Computed values

PET-OMat-S (machine-learned potential) predicts that BaPdSb (barium palladium antimonide) in P6<sub>3</sub>/mmc has a V/N of 30.7 Å³/atom.

SevenNet-l3i5 (machine-learned potential) gives GeMg<sub>3</sub>P<sub>6</sub>Si<sub>2</sub> in C2 a V/N of 21.7 Å³/atom.

MACE-MPA-0 (machine-learned potential) gives C<sub>3</sub>Ge<sub>7</sub>Si<sub>6</sub> in R3m (under 3 GPa) a V/N of 17.3 Å³/atom.

PET-OMAD-S (machine-learned potential) gives TaNbAs2 in Cm a V/N of 17.5 Å³/atom.

LDA predicts that PbSn<sub>2</sub>S<sub>3</sub> (lead tin sulfide) in P-3m1 has a V/N of 23.6 Å³/atom.

r2SCAN+D3(BJ) gives beta-O in R-3m (under 1.5 GPa) (remark: doubtful: the pseudopotential, basis or grid may have caused an error) a V/N of 14.5 Å³/atom.

PBEsol gives Al<sub>3</sub>BN<sub>2</sub>P<sub>2</sub> in P3m1 a V/N of 14.1 Å³/atom.

r2SCAN gives VRu<sub>2</sub>HfN<sub>4</sub> (vanadium ruthenium hafnium nitride) in P3m1 a V/N of 10.3 Å³/atom.

r2SCAN+rVV10 gives Al<sub>2</sub>Ge<sub>8</sub>H<sub>26</sub>N<sub>4</sub> in P-1 a V/N of 12.3 Å³/atom.

r2SCAN gives Ga5N3Se3 in Pmm2 a V/N of 16.3 Å³/atom.

MACE-MPA-0 (machine-learned potential) gives VReFe<sub>4</sub> intermetallic in F-43m (+2% (001) biaxial strain) a V/N of 12.3 Å³/atom.

PBEsol predicts that NbMoN<sub>2</sub> (niobium molybdenum nitride) in R-3m (under 3 GPa) has a V/N of 10.1 Å³/atom.

HSE06+D3(BJ) gives ordered Zr<sub>0.5</sub>Ti<sub>0.5</sub>Se<sub>2</sub> in P2/m (-3% [010] uniaxial strain) a V/N of 21.6 Å³/atom. Measurements on unstrained Zr0.5Ti0.5Se2 (P2/m) find a volume of 23.13 Å³/atom (diffraction).

PBEsol predicts that VCrAs2 in Pmc21, no. 26 has a V/N of 14.1 Å³/atom.

r2SCAN-L predicts that SrAuO2 in R-3m has a V/N of 20.1 Å³/atom.

HSE06 gives NbMn<sub>2</sub>Ga intermetallic in Fm-3m (spin-paired calculation) a V/N of 12.9 Å³/atom.

HSE06 gives HfOSe in P4/nmm a V/N of 14.4 Å³/atom.

LDA predicts that Ti2RhAl5 in C2/m has a V/N of 14.9 Å³/atom.

r2SCAN gives SrSi2-type BaSi<sub>2</sub> (-1.5% (001) biaxial strain) a V/N of 25.0 Å³/atom. Experiment gives unstrained BaSi2 (P-3m1) a volume of 25.20 Å³/atom (diffraction).

PBEsol predicts that CoSnF<sub>6</sub> (cobalt tin fluoride) in I4/m (magnetic moments reversed on every other (001) plane) has a V/N of 15.0 Å³/atom. Experimentally, CoSnF6 (R-3) has a volume of 13.65 Å³/atom (diffraction).

PET-OMat-S (machine-learned potential) gives Fe<sub>2</sub>PdPtTe<sub>8</sub> (iron palladium platinum telluride) in C2/m a V/N of 24.5 Å³/atom.

r2SCAN gives Bi5As4Te in Immm (at 3 GPa) a V/N of 27.1 Å³/atom.

PET-OMAD-S (machine-learned potential) predicts that In<sub>2</sub>Ga<sub>5</sub> intermetallic in R-3m has a V/N of 20.8 Å³/atom.

r2SCAN predicts that Ir<sub>3</sub>Co intermetallic in I4/mmm (-1% [001] uniaxial strain) (remark: doubtful) has a V/N of 13.5 Å³/atom.

r2SCAN gives ZrNiGa intermetallic in P-62m a V/N of 15.5 Å³/atom.

PBEsol predicts that ordered Hg<sub>0.5</sub>Mg<sub>0.5</sub>Te in P3m1 has a V/N of 34.0 Å³/atom.

mBEEF gives Ca<sub>4</sub>Bi<sub>2</sub>O (calcium bismuth oxide) in I4/mmm a V/N of 27.1 Å³/atom.

r2SCAN predicts that cubic perovskite BaMoO<sub>3</sub> in Pm-3m has a V/N of 13.2 Å³/atom.

SevenNet-0 (machine-learned potential) gives Ca<sub>2</sub>Pt<sub>2</sub>In intermetallic in C2/c (+0.5% (100) biaxial strain) a V/N of 23.5 Å³/atom.

r2SCAN predicts that MgPb<sub>3</sub>Sn<sub>2</sub>Se<sub>6</sub> (magnesium lead tin selenide) in P3m1 (-2% [11-20] uniaxial strain) has a V/N of 27.0 Å³/atom.

optB88-vdW gives Cd<sub>2</sub>ZnSb<sub>2</sub> (cadmium zinc antimonide) in P3m1 a V/N of 26.1 Å³/atom.

PET-OMat-S (machine-learned potential) predicts that full-Heusler Co<sub>2</sub>SnTi has a V/N of 14.1 Å³/atom. In the lab, it shows a volume of 14.02 Å³/atom (diffraction).